Crystal	Symmetry	Case	Theory	Remark	K_0 [GPa]	measured
Hf2Mn	I4/mmm	in the Ta2Mn lattice	PET-OMat-S (machine-learned potential)	-	196	-
BiSF	P6_3mc	in the BiSeF lattice	optB88-vdW	-	20	-
Mg2SnCdS4	C2/m	-	PET-MAD-S 1.6 (machine-learned potential)	-	70	-
Cd7Al	Fm-3m	-	PBEsol+D3(BJ)-ATM	-	73	-
TiNb2MoO6	R3	-	MACE-MPA-0 (machine-learned potential)	doubtful: it relaxed to a cell whose proportions differ from the given one's by over 8%	194	-
Ti5Mg3	Cmmm	-	r²SCAN	-	81	-
Pd2AuNiSn4	P-3m1	-	r²SCAN	-	111	-
CaCrO4	Imma	-	PET-OMAD-S (machine-learned potential)	-	39	CaCrO4 (I41/amd): bulk modulus 103.7 GPa (powder, energy-dispersive X-ray diffraction in a diamond anvil cell)
Sr4PbO5	I4	-	SevenNet-0 (machine-learned potential)	-	76	-
W2PtCo2Si4	P3m1	-	PET-OMat-S (machine-learned potential)	-	183	-
ordered SrMg0.5Hg1.5	Cm	-	r²SCAN	-	36	-
ordered Cd0.2Hg0.8Te	I-4	-	LDA	-	56	-
MnReB8	P2/m	-	PBEsol	-	291	-
CoGe2	P42/mnm	-	HSE06	-	126	-
V4C2SnPb	P-6m2	-	PBEsol	-	149	-
Hf3Ge4	Cmcm	-	MACE-MPA-0 (machine-learned potential)	-	126	-
LiSmS2	R-3m	-	PBEsol	-	46	-
Y4SiGeS2	Cmmm	-	PET-OMat-S (machine-learned potential)	-	74	-
Rb2K2MgP2	R-3m	-	PET-OMat-S (machine-learned potential)	-	14	-
Cd6ZnS2Se5	R3m	-	Stillinger-Weber (force field)	-	58	-
Rh7Zn	Fm-3m	-	HSE06	-	266	-
MgSn4S5	I4/m	-	MACE-MPA-0 (machine-learned potential)	doubtful: the cell is unstable against strain in DFT	36	-
Co3Pt3NiSn	Amm2	-	SevenNet-l3i5 (machine-learned potential)	-	206	-
Zn6S2Se3Te	Pm	-	PET-MAD-S 1.6 (machine-learned potential)	-	62	-
Cs2AgRhCl6	Fm-3m	-	PET-OMAD-S (machine-learned potential)	-	36	-
PdCoCu4	Pmmm	-	SevenNet-l3i5 (machine-learned potential)	-	194	-
HgTeSe2	C2/m	-	optB88-vdW	-	35	-
Ti3Rh2Cu	P-3m1	-	MACE-MPA-0 (machine-learned potential)	-	163	-
Au2CdSiSe3Te	Cm	under an applied pressure of 0.5 GPa	SevenNet-l3i5 (machine-learned potential)	-	22	-
TiTa4Fe5	P4/mmm	-	PET-OMat-S (machine-learned potential)	-	198	-
VMoNi8	P4/m	-	SevenNet-0 (machine-learned potential)	-	199	-
YGeTaO6	P312	-	SevenNet-l3i5 (machine-learned potential)	-	153	-